{"formula": "Au₄Si", "sg": "I4̄2m", "xc": "DFT (PBEsol)", "V/N [Å³/atom]": 17.6}
{"formula": "Tl2Au2Se3S", "sg": "Amm2", "case": "+2.4% uniaxial strain along [010]", "xc": "hybrid DFT (HSE06)", "V/N [Å³/atom]": 28.2}
{"formula": "Ti₅VAu₂", "sg": "P4̄m2", "xc": "hybrid DFT (HSE06)", "V/N [Å³/atom]": 15.9}
{"formula": "Sc₃N₂", "sg": "R3̄m", "xc": "SevenNet-0 (machine-learned potential)", "V/N [Å³/atom]": 15.0}
{"formula": "PbSi₃C₃Sn", "sg": "Pm", "case": "+1% biaxial strain in the (001) plane", "xc": "DFT (r2SCAN)", "V/N [Å³/atom]": 16.2}
{"formula": "rhombohedral MoS₂", "xc": "GFN1-xTB (tight binding)", "remark": "doubtful: it relaxed to a cell whose proportions differ from the given one's by over 8%", "V/N [Å³/atom]": 17.8, "experiment": "volume 17.68 Å³/atom (diffraction)"}
{"formula": "ordered InAs₀.₂₅Sb₀.₇₅", "sg": "R3m", "xc": "hybrid DFT (HSE06)", "V/N [Å³/atom]": 33.4}
{"formula": "Ga₂AlN₃", "sg": "P31m", "xc": "DFT-LDA", "V/N [Å³/atom]": 10.8}
{"formula": "TiV₂MoO₆", "sg": "R3", "case": "-1.2% biaxial strain in the (11-20) plane", "xc": "DFT (PBEsol)", "V/N [Å³/atom]": 9.9}
{"formula": "WZrC₂", "sg": "R3̄m", "xc": "vdW-DF3-opt1", "V/N [Å³/atom]": 11.4}
{"formula": "ZrTiMoCu", "sg": "F4̄3m", "xc": "r2SCAN+D3(BJ)-ATM", "V/N [Å³/atom]": 16.2}
{"formula": "CsCl-type RhIn", "case": "-1% biaxial strain in the (001) plane", "xc": "DFT (PBEsol)", "V/N [Å³/atom]": 16.3, "experiment": "unstrained RhIn (Pm-3m): volume 16.32 Å³/atom (diffraction)"}
{"formula": "SnSi7", "sg": "R3", "xc": "DFT (PBEsol)", "V/N [Å³/atom]": 19.3}
{"formula": "Mg₃BN₃", "sg": "P4/mmm", "case": "at 12 GPa", "xc": "PET-MAD-S 1.6 (machine-learned potential)", "V/N [Å³/atom]": 9.8, "experiment": "Mg3BN3 (P63/mmc) at ambient pressure: volume 12.46 Å³/atom (diffraction)"}
{"formula": "Y₃LuO₈", "sg": "Cm", "xc": "MACE-MPA-0 (machine-learned potential)", "V/N [Å³/atom]": 13.0}
{"formula": "Ti₄RhPd", "sg": "P4/mmm", "case": "-2% biaxial strain in the (001) plane", "xc": "OFR2", "V/N [Å³/atom]": 15.2}
{"formula": "V₅Zn", "sg": "Cmmm", "xc": "PET-MAD-S 1.6 (machine-learned potential)", "V/N [Å³/atom]": 13.3}
{"formula": "SrPb₅Si₂Cl₄", "sg": "C2/m", "xc": "DFT (PBEsol)", "remark": "doubtful: it relaxed to a cell whose proportions differ from the given one's by over 8%", "V/N [Å³/atom]": 29.5}
{"formula": "Mg₂NiN₂", "sg": "C2/m", "case": "-1.5% biaxial strain in the (001) plane", "xc": "PET-MAD-S 1.6 (machine-learned potential)", "V/N [Å³/atom]": 11.6}
{"formula": "ordered Ge₀.₂₅Si₀.₇₅", "sg": "P4̄m2", "case": "-0.75% biaxial strain in the (001) plane", "xc": "GFN1-xTB (tight binding)", "V/N [Å³/atom]": 22.4}
{"formula": "RuAsO4", "sg": "I41md", "xc": "PET-OMat-S (machine-learned potential)", "V/N [Å³/atom]": 10.6}
{"formula": "Nb₂Mn", "sg": "I4/mmm", "xc": "PET-OMat-S (machine-learned potential)", "V/N [Å³/atom]": 15.9}
{"formula": "ordered In₀.₅Al₀.₅N", "sg": "R3m", "xc": "DFT (r2SCAN)", "V/N [Å³/atom]": 12.9}
{"formula": "LaIrSiN", "sg": "P4/nmm", "xc": "DFT-LDA", "V/N [Å³/atom]": 16.1}
{"formula": "Ti₄CN₃", "sg": "R3̄m", "xc": "PET-OMAD-S (machine-learned potential)", "V/N [Å³/atom]": 9.4}
{"formula": "ordered Sc₀.₅Al₀.₂₅Ga₀.₂₅N", "sg": "R3m", "xc": "DFT (r2SCAN)", "V/N [Å³/atom]": 10.1}
{"formula": "HfTa₂Nb₂", "sg": "C2/m", "xc": "hybrid DFT (HSE06)", "V/N [Å³/atom]": 18.8}
{"formula": "Ni₃PdIn₄", "sg": "Im3̄m", "xc": "DFT (PBEsol)", "V/N [Å³/atom]": 15.5}
{"formula": "ordered MoSe₀.₅Te₁.₅", "sg": "Pm", "case": "-3% uniaxial strain along [100]", "xc": "HSE06+D3(BJ)", "V/N [Å³/atom]": 22.4}
{"formula": "Si3Sn", "sg": "C2/m", "xc": "hybrid DFT (HSE06)", "V/N [Å³/atom]": 23.3}
{"formula": "CsNaTe", "sg": "P-6m2", "xc": "DFT (r2SCAN)", "V/N [Å³/atom]": 43.3}
{"formula": "ordered In₀.₅Ga₀.₅P₀.₂₅Sb₀.₂₅As₀.₅", "sg": "Pm", "xc": "hybrid DFT (HSE06)", "V/N [Å³/atom]": 26.4}